Zn5HgS2Te4 (P3m1)
functional: PBEsol
ΔH_f: -0.41 eV per atom

Ca₃Ga₂Sb₄ (C2/c)
functional: PBEsol
ΔH_f: -0.63 eV per atom

Y₂CoGe₃ (Cm)
functional: N12
average volume per atom: 18.2 Å³ per atom

Mg₂Sc₂Rh₃ (R3̄m)
functional: PBEsol
average volume per atom: 17.5 Å³ per atom

Sc₂AsPSe₈ (C2)
functional: SevenNet-0+D3(BJ) (machine-learned potential)
lowest zone-centre optic mode frequency (negative when imaginary): 33.42 cm⁻¹

Mg2SeTe (P4/mmm), +3.38% shear strain between [100] and [001]
functional: HSE06
average nearest-neighbor distance: 2.848 Å
minimum first-shell distance around Te: 2.848 Å
longest Te bond length in the first coordination shell: 2.859 Å

MgTiTeO₆ (P312)
functional: HSE06
calculated band gap E_g: 4.23 eV

Ga₂Al₂AsN₃ (P3m1)
functional: HSE06
remark: doubtful: it includes the strain energy of another functional's geometry
ΔH_f: -0.73 eV per atom

Al7GaC2O8 (Cm)
functional: PBEsol
CBM effective mass: 0.37 m0

Hf₃ZrCN₃ (Pmmm)
functional: r²SCAN+SOC
average volume per atom: 11.9 Å³ per atom

CdMgAsO₄F (C2/c)
functional: PBEsol+D3(BJ)
remark: doubtful: it includes the strain energy of another functional's geometry
ΔH_f: -1.98 eV per atom

Li₂Al (Cmmm)
functional: PBEsol
average volume per atom: 16.0 Å³ per atom

GaAlP₂ (P4̄m2), -2.4% biaxial strain in the (110) plane, other dimensions held
functional: LDA
E(ε) − E(0): 14.98 meV atom⁻¹
average in-plane stress (tensile positive): -5.254 GPa

ZrSn₃O₈ (Cm)
functional: optPBE-vdW
enthalpy of mixing ΔH_mix from the C2/m end members SnO₂ and ZrO₂: -3.621 meV atom⁻¹

GaIn₄As₄N (Imm2)
functional: PBEsol
remark: doubtful: the cell and its end members may not have kept one structure
enthalpy of mixing ΔH_mix from the Imm2 end members GaIn₄N₅ and GaIn₄As₅: 130.4 meV atom⁻¹

Na₂SnZrSe₄ (P2/m)
functional: HSE06
ΔH_f: -1.19 eV per atom

Al₂STe₂ (Imm2)
functional: PBEsol
K_0: 25 GPa

SrCaPt₃Zn (R3m), -1.5% uniaxial strain along [1-100]
functional: r2SCAN
mean lateral strain ε_lat: 0.431 %

Ta3S2 (I4/mmm)
functional: vdW-DF3-opt2
average volume per atom: 17.2 Å³ per atom
measured: Ta3S2 (Aem2): volume = 18.05 Å³/atom (diffraction)

CaNi₄O₈ (R3̄m), -0.5% uniaxial strain along [0001]
functional: r2SCAN
maximum atom-resolved spin moment: 1.686 μB
E(ε) − E(0): 0.116 meV atom⁻¹
stress along the uniaxial loading direction (positive for tension): -0.614 GPa

Mo₃PdSe₈ (R3̄)
functional: r2SCAN
lowest zone-centre optic mode frequency (negative when imaginary): 94.07 cm⁻¹

ZrSSe (Pmn2₁)
functional: HSE06
calculated minimum direct band gap: 1.466 eV

Ga₅N₄As (R3m)
functional: r2SCAN
electronic density of states near the Fermi level (within about 0.2 eV): 0.096 states/eV per atom

Ag5Sn2 (P4/mmm)
functional: HSE06
calculated band gap E_g: 0.00 eV

AlTe (Fm3̄m), +1.5% uniaxial strain along [001]
functional: r2SCAN
electronic density of states near the Fermi level (within about 0.2 eV): 0.432 states/eV per atom
average electron speed at the Fermi level: 9.815 10⁵ m/s
E(ε) − E(0): 1.527 meV atom⁻¹
stress along the uniaxial loading direction (positive for tension): 1.293 GPa

HfZrS₄ (C2/m), -1.5% uniaxial strain along [010]
functional: r²SCAN+rVV10
calculated band gap E_g: 1.08 eV

ZnCo3Al2 (P4/mmm)
functional: r2SCAN
ΔH_f: -0.34 eV per atom

Sc3ZnIn2 (P4/mmm)
functional: PBEsol
electronic density of states near the Fermi level (within about 0.4 eV): 0.676 states/eV per atom
largest normal-mode wavenumber at the simulation cell's Brillouin-zone center: 255.5 cm⁻¹

LiInO₂ (I4₁/amd)
functional: HSE06
calculated band gap E_g: 3.37 eV
measured: optical gap = 4.0 eV (from a Tauc plot, at an unstated temperature, by diffuse reflectance, on a powder)

Ag₂ZnGeS₂Te₂ (Fmm2)
functional: r2SCAN
average volume per atom: 25.8 Å³ per atom

LaMgNi₂Ga₂ (P3̄m1), at 3 GPa
functional: HSE06
electronic density of states near the Fermi level (within about 0.2 eV): 0.448 states/eV per atom

NaNiO₂ (P2₁/c), +3% shear strain between [100] and [010]
functional: HSE12s
magnetic moment per atom: 0.25 Bohr magnetons per atom